## SnSb2Te4 (R-3m)
rVV10 results
remark: without LO-TO splitting
maximum zone-center phonon frequency (no LO-TO splitting): 151 1/cm
measured: highest zone-centre phonon 162.4 cm⁻¹ (rhombohedral septuple-layer, single crystal, 300 K, Raman)

## Ti2O (P4_2/mnm), same cell size and shape as Zr2O
optB88-vdW+U results
density of states within about 0.2 eV of the Fermi energy: 0.944 states/eV per atom

## AsPO4 (Cmcm)
DFT-LDA results
remark: doubtful: it relaxed to a cell whose proportions differ from the given one's by over 8%; without LO-TO splitting
maximum zone-center phonon frequency (no LO-TO splitting): 1078 1/cm

## NbAu2 (Immm)
WC results
cell volume per atom: 17.1 A^3/atom
measured: NbAu2 (P6/mmm): volume 16.69 Å³/atom (diffraction)

## arsenopyrite-type FeAsTe, -2% strain applied along the [010] axis
DFT-LDA results
theoretical smallest valence-to-conduction band gap at the same k-point: 0.792 eV

## BaPdGeSi2 (I4mm)
mBEEF results
density of states within about 0.2 eV of the Fermi energy: 0.346 states/eV per atom

## anticotunnite Li2O, +0.8% strain applied along the [100] axis
DFT-LDA results
cell volume per atom: 7.5 A^3/atom
measured: unstrained Li2O (Fm-3m): volume 8.26 Å³/atom (diffraction)

## Pb2ZrTiO6 (Cm), under biaxial strain of -1.5% in the (010) plane
HISS results
theoretical band gap E_g: 4.20 eV

## rutile SnO2 (P42/mnm), -0.8% uniaxial strain along [110]
BEEF-vdW results
cell volume per atom: 12.6 A^3/atom
measured: unstrained SnO2 (P42/mnm): volume 11.91 Å³/atom (diffraction)

## Sc3NiCu2 (P4/mmm), same cell size and shape as Sc3NiZn2
r2SCAN meta-GGA results
(ρλ)_c: 12.41 10⁻¹⁶ Ω m²

## Mn2Au3Cu (P4/mmm)
BEEF-vdW results
ΔE_f: -0.07 eV/atom

## CaYAuAg (F-43m)
DFT (PBEsol) results
elastic stiffness c44: 34.22 GPa
orientationally averaged unscreened plasma frequency: 5.516 eV
directionally averaged resistivity–mean free path product: 10.09 10⁻¹⁶ Ω m²
VRH Poisson's ratio: 0.322
isotropic aggregate V_P: 3.689 km s⁻¹
transverse acoustic velocity v_T in polycrystalline form: 1.892 km s⁻¹